{"compound": "InAl2P3", "space_group": "Cc", "method": "HSE06+D3", "calculated least direct gap [eV]": 2.45, "calculated band gap with spin-orbit coupling [eV]": 2.23, "density [g/cm³]": 3.40, "energy above competing phases [meV/atom]": 3}
{"compound": "RbCd2Cl5", "space_group": "Cmcm", "method": "HSE06", "calculated least direct gap [eV]": 4.34}
{"compound": "In2SiTe6", "space_group": "C2/c", "method": "HSE06", "calculated least direct gap [eV]": 1.40}
{"compound": "Sr4Nb2O9", "space_group": "P63/m", "method": "HSE06", "calculated least direct gap [eV]": 5.52}
{"compound": "CuMg2InSe4", "space_group": "Pmn21", "method": "HSE06", "calculated least direct gap [eV]": 1.89}
{"compound": "Mg2HgZn2Se5", "space_group": "I-4m2", "method": "HSE06", "calculated least direct gap [eV]": 1.92}
{"compound": "potassium tetrabromopalladate", "space_group": "P4/mmm", "method": "HSE06", "calculated least direct gap [eV]": 2.52, "experiment": "optical gap = 1.82 eV (single crystal, 8 K, optical absorption)"}
{"compound": "Cs3Zn2F7", "space_group": "I4/mmm", "method": "HSE06", "calculated least direct gap [eV]": 7.42}